First-principles data

* Hf3Nb3Al2C4 in P3m1, No. 156, 4 GPa: r2SCAN lattice parameter a 3.195 Å, c 19.00 Å, crystal density 9.062 g/cc, nearest-neighbor distance averaged over all atoms 2.318 Å, shortest center-to-vertex distance in the Al coordination polyhedron 2.837 Å, d_max from Al to its first coordination shell 3.195 Å
* HfNbTi2O8 in Pmmm, No. 47: MACE-MPA-0 (machine-learned potential) average volume per atom 12 Å3/atom
* HfNbC2 in P4/mmm, No. 123, +1.5% (001) biaxial strain: PBE electronic density of states near the Fermi level (within about 0.2 eV) 0.299 states/eV per atom, mean carrier speed at the Fermi energy 7.113 10⁵ m/s, E_strained − E_unstrained 10.52 meV/atom, average in-plane stress (σxx + σyy)/2 (tensile > 0) 9.072 GPa
* Ru in Fm-3m: GFN1-xTB (tight binding) average volume per atom 14 Å3/atom; vs experimental value: Ru (P63/mmc): volume = 13.57 Å³/atom (diffraction)
* BAs in P6_3/mmc, No. 194, +1.5% uniaxial deformation along [11-20]: GFN1-xTB (tight binding) average volume per atom 17 Å3/atom; vs experimental value: unstrained BAs (F-43m): volume = 13.63 Å³/atom (diffraction)
* 4H-SiC, +0.8% uniaxial deformation along [1-100]: Vashishta (force field) average volume per atom 10 Å3/atom; vs experimental value: unstrained SiC (R3m): volume = 10.35 Å³/atom (diffraction)
* GeSi5C5Sn in R3, No. 146, -1% (0001) biaxial strain: PBEsol mh* (harmonic average over directions) 0.605 m₀, E_strained − E_unstrained 3.645 meV/atom, average in-plane stress (σxx + σyy)/2 (tensile > 0) -4.622 GPa
* L12 Pd3Fe in Pm-3m, -1.2% biaxial strain in the (001) plane: PBE magnetization M 1.1 Bohr magnetons per atom; vs experimental value: unstrained Pd3Fe (Pm-3m): saturation moment per atom = 1.09 μB (experimental moment per formula unit)
* HfSnSSe3, sheet, using the HfTiSSe3 cell parameters: LDA calculated bandgap energy 0.0 eV
* IrCuCd4Al2 in R3m: PBE electronic density of states near the Fermi level (within about 0.2 eV) 0.375 states/eV per atom
* GeRuSe4 in Cmmm, No. 65: PBE electronic density of states near the Fermi level (within about 0.2 eV) 0.836 states/eV per atom
* TiTaSiGe in Pmm2: PBEsol formation energy per atom -0.4 eV atom⁻¹